Calculated properties

GGA-PBEsol predicts that tetragonal C₂Ca (pressure: 10 GPa) has a calculated smallest direct gap of 1.752 eV.
PET-OMAD-S (machine-learned potential) gives cubic Laves phase CaIr₂ a volume per atom of 17.5 Å^3/atom.
GGA-PBEsol gives zinc-blende AlP in F4̄3m a lattice thermal conductivity at 300 K, averaged over x, y and z of 85.19 W/mK and an average κ_L at 300 K (isotopically pure) of 85.19 W/mK. As measured, AlP (F-43m) has a thermal conductivity of 0.9 W/(cm K) (zincblende).
GGA-PBEsol predicts that rock-salt MgS in Fm3̄m (pressure: 15 GPa) has a hole conductivity effective mass (directional harmonic mean) of 0.483 m0, a G_VRH of 78.79 GPa, a modulus of elasticity (Hill average) of 198.2 GPa, a C11 of 285.6 GPa and a C12 of 61.97 GPa.
PET-OMat-S (machine-learned potential) gives 3R-CaSi₂ ([112̄0] axis strained uniaxially by +1.2%) a strain energy per atom of 1.191 meV atom⁻¹ and a uniaxial stress (tension positive) of 1.341 GPa.
GGA-PBEsol gives AlCuTi₂ in I4/mmm a near-Fermi-level density of states (DOS, window half-width ≈ 0.2 eV) of 1.166 states/eV per atom, a ⟨v_F⟩ of 3.220 10⁵ m/s, a C11 of 165.2 GPa, a C12 of 96.24 GPa, a C13 of 117.1 GPa and a C33 of 178.8 GPa.
GGA-PBE gives D022 Al₃Ta a volume per atom of 16.0 Å^3/atom. In experiments on it, the volume is 15.75 Å³/atom (293 K, diffraction).
B3LYP predicts that AsLi₃ in P6₃/mmc has a calculated smallest direct gap of 3.206 eV.
GGA-PBEsol predicts that CsCl-type AlCo has a C44 of 152.7 GPa, a Drude plasma energy ħω_p averaged over directions of 4.019 eV, an orientationally averaged ρλ figure of merit of 17.18 10⁻¹⁶ Ω m², a ν_H of 0.246, a longitudinal wave speed c_L in a polycrystal of 7.456 km/s and a v_t (polycrystal) of 4.329 km/s.
GGA-PBEsol predicts that AlLiO₂ in R3̄m (in the LiRhO₂ lattice) has an average nearest-neighbor distance of 2.061 angstrom and a ⟨d_NN⟩ (Al site, 6-fold coordination) of 2.010 angstrom.
r2SCAN meta-GGA predicts that As₂BGa in P4̄m2 (under biaxial strain of -1.2% in the (001) plane) has a strain component in the direction normal to (001) of 0.739 %.
DFT-LDA gives NaS₂Y in R3̄m (pressure: 1 GPa) a calculated smallest direct gap of 2.844 eV.
GGA-PBEsol gives hexagonal B₂Ta a unit-cell parameter a of 3.085 angstrom, a unit cell dimension c of 3.286 angstrom, a density ρ of 12.42 g/cm3, an average nearest-neighbor distance of 1.995 angstrom and a mean interatomic distance between tantalum and its 12 nearest neighbouring atoms of 2.423 angstrom. When it is measured, a = 3.088, c = 3.226 Å (hexagonal) and the density is 12.6 g/cm³ (AlB2 type, X-ray).
r2SCAN meta-GGA predicts that AlN₂Y in P3m1 (under biaxial strain of -3% in the (0001) plane) has an electron band mass of 0.27 m0.
GGA-PBE predicts that bct In (pressure: 1 GPa) has a near-Fermi-level density of states (DOS, window half-width ≈ 0.2 eV) of 0.462 states/eV per atom, a ⟨v_F⟩ of 14.61 10⁵ m/s, a Drude plasma energy ħω_p averaged over directions of 10.29 eV, an intraband plasma energy for polarisation parallel to the basal plane of 10.41 eV, an intraband plasma energy for polarisation parallel to the c axis of 10.04 eV and an orientationally averaged ρλ figure of merit of 7.306 10⁻¹⁶ Ω m². In experiments on In (I4/mmm) at ambient pressure, the plasma energy is 10.9 eV (unrestricted Drude plus two-Lorentz fit).
GGA-PBEsol gives fluorite-type SrCl2 in Fm-3m (+1% biaxial strain in the (001) plane) a strain energy per atom of 0.660 meV atom⁻¹ and an avg. in-plane stress (+ = tension) of 0.806 GPa.
PET-OMAD-S (machine-learned potential) gives Rb4IF3 in Pm-3m a bulk modulus B_0 of 16 GPa.
GGA-PBEsol predicts that L12 Rh₃Ti (in the HfRh₃ lattice) has a near-Fermi-level density of states (DOS, window half-width ≈ 0.2 eV) of 1.025 states/eV per atom and a ⟨v_F⟩ of 3.716 10⁵ m/s.
PET-OMAD-S (machine-learned potential) gives CrSi₂ in P6₄22 a C44 of 128.9 GPa, a ν_H of 0.215, a longitudinal wave speed c_L in a polycrystal of 8.700 km/s, a v_t (polycrystal) of 5.244 km/s and a Debye characteristic temperature from elastic data of 762.7 K. In experiments on it, the C44 is 149.1 GPa (single crystal), the Poisson's ratio is 0.16 (single crystal) and the Debye temperature is 793 K (single crystal, from elastic constants, from the single-crystal elastic constants of Nakamura).
r2SCAN meta-GGA predicts that Cd2SSe in P-6m2 has a density ρ of 6.340 g/cm3, an average nearest-neighbor distance of 2.788 angstrom, a unit-cell parameter a of 3.933 angstrom, a unit cell dimension c of 6.567 angstrom and a ⟨d_NN⟩ (Cd site, 6-fold coordination) of 2.802 angstrom.
GGA-PBEsol gives GaN ([0001] axis strained uniaxially by -1%) a unit-cell parameter a of 3.188 angstrom, a unit cell dimension c of 5.132 angstrom, a density ρ of 6.157 g/cm3, an average nearest-neighbor distance of 1.943 angstrom, a shortest bond length from Ga to its first coordination sphere of 1.943 angstrom and a longest Ga bond length in the first coordination shell of 1.943 angstrom. Experimentally, unstrained GaN (P63mc) has a = 3.19, c = 5.189 Å. Experimentally, unstrained GaN (hexagonal, P63mc) has a density of 6.07 g/cm³.
GGA-PBEsol predicts that ordered Mg₀.₅Cd₀.₅Se in R3̄m has a volume per atom of 21.4 Å^3/atom.
TPSS gives zinc-blende SZn in F4̄3m (under biaxial strain of -3% in the (001) plane) a volume per atom of 19.3 Å^3/atom. In the lab, unstrained SZn (F-43m) shows a volume of 19.84 Å³/atom (diffraction).
SevenNet-l3i5 (machine-learned potential) gives OsAl2 in I4/mmm (+1% biaxial strain in the (110) plane) a strain energy per atom of 2.511 meV atom⁻¹ and an avg. in-plane stress (+ = tension) of 2.792 GPa.
r2SCAN meta-GGA gives Si₄TaW in P4/mmm an E_f of -0.35 eV per atom.
GFN1-xTB (tight binding) gives cubic AsB in F4̄3m (under biaxial strain of +0.8% in the (111) plane) an electron band mass of 0.36 m0.
r2SCAN meta-GGA predicts that LuAuSn in P63mc has a ρ_0 × λ (∥ c) of 162.0 10⁻¹⁶ Ω m².
r2SCAN meta-GGA gives gamma-AlTi in P4/mmm a room-temperature resistivity of 17.1 μΩ-cm. In the lab, AlTi (phase not stated) shows a resistivity of 48.5 μΩ cm (fused sample).
PET-MAD-S 1.6 (machine-learned potential) gives MgZnO2 in R-3m (+3% biaxial strain in the (0001) plane) a strain energy per atom of 18.63 meV atom⁻¹ and an avg. in-plane stress (+ = tension) of 10.06 GPa.
DFT-LDA gives AlB2-type B₂Ti (pressure: 5 GPa) a calculated band gap of 0.00 eV. In experiments on B2Ti (P6/mmm) at ambient pressure, the band gap is 0 eV (a metal, no gap).
WC gives As₂CLi₂ in I4/mmm a calculated smallest direct gap of 0.713 eV.
WC predicts that Zr in Fm3̄m has a calculated band gap of 0.00 eV. In experiments on Zr (P63/mmc), the band gap is 0 eV (a metal, no gap).